Crystal  Symmetry  Case  experimental value  Theory  Remark  Result
GePd₂Si  P2₁/m  biaxial ε∥ = +2.25%, (010) plane  -  r²SCAN  -  mean density of states in a window of roughly ±0.2 eV centred on EF 0.261 states/eV per atom
PdSeTe  P3m1  -  -  r²SCAN  -  mean density of states in a window of roughly ±0.2 eV centred on EF 0.424 states/eV per atom; average vF 6.337 10⁵ m/s
CuRh₃  Pmmm  fixed Pt₃Cu cell  -  PBE  -  mean density of states in a window of roughly ±0.2 eV centred on EF 1.575 states/eV per atom; average vF 2.431 10⁵ m/s
Se  C2/m  at 4.5 GPa  -  r²SCAN  doubtful  mean density of states in a window of roughly ±0.2 eV centred on EF 0.098 states/eV per atom
Mn₃NRh  Pm3̄m  at 6 GPa  -  r²SCAN  -  mean density of states in a window of roughly ±0.2 eV centred on EF 1.245 states/eV per atom
Al₄PtRh  P4/mmm  -  -  PBEsol  -  mean density of states in a window of roughly ±0.2 eV centred on EF 0.425 states/eV per atom
AlFeLa₂O₆  P4/mmm  -  -  RPBE  -  mean density of states in a window of roughly ±0.2 eV centred on EF 0.257 states/eV per atom; spin polarization P close to the Fermi level -58.02 %
Ge₂Li₂MgPb  R3m  -  -  LDA  -  mean density of states in a window of roughly ±0.2 eV centred on EF 0.219 states/eV per atom
Nb2SnMoS8  -  sheet  -  LDA  -  mean density of states in a window of roughly ±0.2 eV centred on EF 0.411 states/eV per atom
LaSi₄Ti₃  Pm  -  -  revTPSS  -  mean density of states in a window of roughly ±0.2 eV centred on EF 0.557 states/eV per atom
Ga₂NP  R3m  at 12 GPa  -  BLYP  -  mean density of states in a window of roughly ±0.2 eV centred on EF 0.069 states/eV per atom
rock-salt hafnium carbide  Fm3̄m  -2% axial strain in the [001] direction  -  TPSS  -  mean density of states in a window of roughly ±0.2 eV centred on EF 0.139 states/eV per atom; E_strained − E_unstrained 8.556 meV atom⁻¹; uniaxial stress σ (positive in tension) -11.09 GPa
SRO (SrRuO₃)  I4/mcm  biaxial ε∥ = +1.5%, (001) plane  SrRuO3 (Pnma): ordered moment 1.4 μB (for Ru, at a low temperature, by neutron diffraction, on a powder)  PBE  -  mean density of states in a window of roughly ±0.2 eV centred on EF 0.539 states/eV per atom; spin polarization P close to the Fermi level -23.83 %; largest on-site spin moment 1.130 μB
Ag₃Bi  P6̄m2  -  -  r²SCAN  -  mean density of states in a window of roughly ±0.2 eV centred on EF 0.346 states/eV per atom; average vF 9.365 10⁵ m/s
GeHfSi₃Ti₃  Pm  (010) biaxial strain, ε∥ = +1.6%, ε⊥ = 0  -  PBEsol  -  mean density of states in a window of roughly ±0.2 eV centred on EF 0.311 states/eV per atom; E_strained − E_unstrained 7.451 meV atom⁻¹; direction-averaged in-plane stress σip (positive for tension) 5.216 GPa
zirconium nitride (ZrN)  P6₃/mmc  -  -  revPBE  doubtful  mean density of states in a window of roughly ±0.2 eV centred on EF 0.426 states/eV per atom; average vF 6.135 10⁵ m/s